Compound & Symmetry & Case & Functional & Remark & Result & measured \\
\hline
Na$_2$PbSnO$_4$ & P-6m2, hexagonal & - & PBE+D3(BJ) & - & average DOS within approximately ±0.2 eV of the Fermi level 0.087 states/eV per atom & - \\
ZrWN$_2$ & R-3m, rhombohedral & - & PBEsol & - & average DOS within approximately ±0.2 eV of the Fermi level 0.461 states/eV per atom; Fermi-surface average of v$_F$ 6.261 10⁵ m/s & - \\
PbSi$_3$ & R3m, rhombohedral & - & r²SCAN & - & average DOS within approximately ±0.2 eV of the Fermi level 0.071 states/eV per atom & - \\
Co$_4$C$_2$AsCl & P-6m2, hexagonal & - & LDA & - & average DOS within approximately ±0.2 eV of the Fermi level 0.461 states/eV per atom & - \\
Ba$_3$Mg$_2$Bi$_3$ & P-4m2, tetragonal & under 6 GPa & SCAN & doubtful: the average over energy may be far from the value at the Fermi level itself, and can even change the other way & average DOS within approximately ±0.2 eV of the Fermi level 0.355 states/eV per atom & - \\
CoIrAl$_2$ & Fm-3m, cubic & constrained to the LiIrAl$_2$ lattice & PW91 & - & average DOS within approximately ±0.2 eV of the Fermi level 0.422 states/eV per atom; Fermi-surface average of v$_F$ 3.798 10⁵ m/s; spin polarization ratio near the Fermi energy 44.08 %; largest on-site spin moment 0.272 Bohr magnetons & - \\
TaSi2CGe2 & P3m1 & - & PBEsol & - & average DOS within approximately ±0.2 eV of the Fermi level 0.346 states/eV per atom & - \\
Lu3AlN & Pm-3m & - & PBEsol & - & average DOS within approximately ±0.2 eV of the Fermi level 0.370 states/eV per atom & - \\
HfWC$_2$ & P4/mmm, tetragonal & constrained to the HfTiC$_2$ lattice & r²SCAN & - & average DOS within approximately ±0.2 eV of the Fermi level 0.348 states/eV per atom; Fermi-surface average of v$_F$ 7.857 10⁵ m/s & - \\
Pd$_3$Cu & Cmmm, orthorhombic & - & LDA & - & average DOS within approximately ±0.2 eV of the Fermi level 1.097 states/eV per atom & - \\
Zr$_2$CAl MAX phase & P6$_3$/mmc, hexagonal & - & r²SCAN & - & average DOS within approximately ±0.2 eV of the Fermi level 0.303 states/eV per atom & - \\
Hf2ZrMoN4 & P3m1 & +2.4% uniaxial strain along [11-20] & PBE & - & average DOS within approximately ±0.2 eV of the Fermi level 0.363 states/eV per atom & - \\
Hf$_2$RuNb$_2$N$_5$ & R3m, rhombohedral & constrained to the Hf$_2$ZrNb$_2$N$_5$ lattice & r²SCAN & doubtful & average DOS within approximately ±0.2 eV of the Fermi level 0.305 states/eV per atom & - \\
Fe$_3$Ni$_2$ & C2/m, monoclinic & uniaxial strain ∥ [001]: -2.25% & r²SCAN & - & average DOS within approximately ±0.2 eV of the Fermi level 0.798 states/eV per atom; spin polarization ratio near the Fermi energy -68.45 %; largest on-site spin moment 2.763 Bohr magnetons & unstrained Fe0.6Ni0.4 (alloy, Fm-3m): ordered moment = 2.44 μB (polycrystal, for Fe, 298 K, disordered, neutron scattering) \\
BaMnGe & P4/nmm & -2.4% biaxial strain in the (001) plane, other dimensions held & PBE & - & average DOS within approximately ±0.2 eV of the Fermi level 0.579 states/eV per atom; largest on-site spin moment 3.323 Bohr magnetons; strain-induced change in total energy 7.117 meV atom⁻¹; mean in-plane stress σ$_∥$ (positive = tensile) -1.530 GPa & unstrained BaMnGe (P4/nmm): ordered moment = 3.7 μB (for Mn, by neutron diffraction) \\
LuRh$_3$B$_2$ & P6/mmm, hexagonal & - & r²SCAN & - & average DOS within approximately ±0.2 eV of the Fermi level 0.378 states/eV per atom & - \\